The Na(Ca) defect in BaCaZnSe3 (space group Cmcm) (1 out of 6) was studied in r²SCAN, where its substitution energy equals 3.4 eV.
Within HISS, the (10-11) surface of CaMg3 (space group P63/mmc) (3.9 Å film) (remark: doubtful) is found to have an average DOS within approximately ±0.2 eV of the Fermi level of 0.516 states/eV per atom.
Within r2SCAN+D3(BJ)+SOC, the neutral V(Cu) defect (11-fold site) in Cu2Te (space group C2/m) (24-atom cell, Te-rich growth conditions) (remark: doubtful: it includes the strain energy of another functional's geometry) is found to have a defect formation energy of 0.1 eV.
The Ti(Hf) defect in HfPt3Pd4 (space group C2/m) (1 out of 4) was studied in r2SCAN+rVV10 (remark: doubtful: it includes the strain energy of another functional's geometry), where its substitution energy equals 0.8 eV.
Within vdW-DF-C09, Ca6Ir6AlGa2 (space group Immm) (remark: doubtful: it includes the strain energy of another functional's geometry) is found to have a Ca2Ir2Ga–Ca2Ir2Al mixing energy (Immm endmembers as reference) of -0.406 meV atom⁻¹.
Within HSE06, ScZr2Co (110) (space group Pnma) (7.6 Å thick film) (remark: doubtful: it includes the strain energy of another functional's geometry) is found to have a surface energy of 1.8 J m⁻².
A two-dimensional crystal of CaGe2As2 (space group R-3m) (1L) was studied in HSEsol, where its E_vac − E_CBM equals 3.6 eV.
TaNbCrFe (space group P4mm) was studied in r²SCAN, where its cell length a equals 3.088 Å, its lattice parameter c equals 6.106 Å, its D_calc equals 10.89 g/cm³, its nearest-neighbor distance averaged over all atoms equals 2.661 Å and its separation of the closest pair of atoms equals 2.661 Å.
Within r²SCAN, the (100) surface of SrScHfPt2 (space group I-4m2) (6.8 Å film) is found to have a vacuum work function of 3.5 eV.
The Ga(In) defect (site 1 of 4) in In2SeS (space group P6_3mc) (1 out of 24) was studied in HSE06+D3(BJ), where its calculated largest energy gap near the Fermi level equals 1.438 eV and its calculated highest occupied to lowest unoccupied eigenvalue gap equals 1.438 eV.
In experiments on CeNiAl4 (Cmcm), the band gap is 0 eV (a metal, no gap). Within HSEsol+SOC, CeNiAl4 (space group Cmcm) is found to have a calculated VBM–CBM gap of 0.0 eV.
ZrCoGe (010) (space group Pnma) (5.8 Å thick film) was studied in WC (remark: doubtful: it includes the strain energy of another functional's geometry), where its surface energy equals 2.4 J m⁻².
The neutral V(O) defect (next to 1 Al, 1 Ga and 2 Mg) in Mg2Ga3AlO8 (space group C2/m) (28 atoms per supercell) was studied in TASK, where its calculated largest energy gap near the Fermi level equals 3.191 eV and its calculated highest occupied to lowest unoccupied eigenvalue gap equals 3.191 eV.
Within vdW-DF3-opt2, the neutral V(Nb) defect in HfNbTe4 (space group P-3m1) (24 atoms per supercell) is found to have an average DOS within approximately ±0.4 eV of the Fermi level of 0.494 states/eV per atom.
The (010) surface of Au3InSbBi (space group P21/m) (4.1 Å film) was studied in PBEsol, where its nearest-neighbor distance averaged over all atoms equals 2.733 Å, its height difference between the highest and lowest nuclei in the film equals 3.412 Å and its separation of the closest pair of atoms equals 2.659 Å.
Co3B (100) (space group Pnma) (10.2 Å thick film) was studied in HSE06, where its net magnetization equals 1.3 μB per atom.
Within PBEsol, the (100) surface of TiWCu (space group P4/nmm) (7.8 Å film) is found to have a vacuum work function of 3.9 eV.
Within HISS, the Sn(Sb) defect (site 1 of 3) in δ-Sb2Te (1 out of 24) is found to have an average DOS within approximately ±0.4 eV of the Fermi level of 0.119 states/eV per atom.
HgZn4Te5 (space group I-4m2) was studied in r2SCAN+D3(BJ)+SOC, where its hole effective mass mh* harmonically averaged over directions equals 0.156 m₀.
Within PBEsol, the Cd(Bi) defect in RhPdBi4 (space group P4/mmm) (1 out of 16) is found to have a substitution energy of 0.5 eV.
A neutral In-on-Ga antisite (next to 1 As and 3 P) in In2GaP2As (space group Cm) (36-atom cell) was studied in r²SCAN, where its calculated largest energy gap near the Fermi level equals 0.912 eV and its calculated highest occupied to lowest unoccupied eigenvalue gap equals 0.912 eV.
Within r²SCAN, Rh2AsSb (001) (space group P2_1/c) (11.5 Å thick film) is found to have an average DOS within approximately ±0.2 eV of the Fermi level of 0.636 states/eV per atom.
The Hf(Ru) defect in B2 VRu (25% Hf doping) was studied in r²SCAN, where its average DOS within approximately ±0.4 eV of the Fermi level equals 0.757 states/eV per atom.
Within OFR2, Ba2Hf3O8 (space group C2/m) is found to have a mean atomic volume of 16 Å³/atom.
Within r²SCAN, the neutral Se(As) defect in Sc6As2Te3Se (space group C2/m) (36-site supercell, all Δμ = 0 relative to the elemental phases) is found to have a defect formation energy of -0.2 eV.
Within HSE06, the Mn(In) defect in InSnBr3 (space group R3c) (1 out of 6) (remark: doubtful: it includes the strain energy of another functional's geometry) is found to have a substitution energy of 0.7 eV.
Within HSE06, the (110) surface of RhNi4 (space group I4/mmm) (5.4 Å film) (remark: doubtful: the run may have ended in a false, metastable or unconverged electronic or spin state) is found to have a vacuum work function of 4.4 eV.
Within r²SCAN, Hf3Ti2C5 (space group Immm) is found to have an average DOS within approximately ±0.2 eV of the Fermi level of 0.125 states/eV per atom.
TiTaZnC (space group R3m) was studied in PBEsol (remark: without LO-TO splitting), where its highest optical phonon frequency at Γ equals 694 1/cm.
V5Mo4Rh (space group P4/mmm) was studied in HSE12s, where its average DOS within approximately ±0.2 eV of the Fermi level equals 0.524 states/eV per atom.
Within EAM (force field), FeCoPt2 (space group I4/mmm) is found to have a G_VRH of 60.42 GPa, a Hill-averaged Young's modulus of 166.3 GPa, an elastic constant C11 of 292.4 GPa, an elastic constant C12 of 197.8 GPa, an elastic constant C13 of 204.6 GPa and an elastic constant C33 of 235.5 GPa.
Within PBEsol, Rh5CoAl4 (110) (space group P4/mmm) (4.2 Å thick film) is found to have a nearest-neighbor distance averaged over all atoms of 2.517 Å, a height difference between the highest and lowest nuclei in the film of 2.184 Å and a separation of the closest pair of atoms of 2.481 Å.